Ti3InN (Pm-3m): theory against experiment

Lattice constant a
- calculated, PBEsol: 4.15 Å
- calculated, r²SCAN: 4.187 Å
- calculated, PBE: 4.201 Å
- experiment: 4.19 Å (powder)

Density
- calculated, PBE: 6.11 g/cm³
- calculated, r²SCAN: 6.13 g/cm³
- calculated, PBEsol: 6.33 g/cm³
- calculated, r2SCAN+rVV10: 6.18 g/cm³
- experiment: 6.15 g/cm³ (cubic, X-ray density)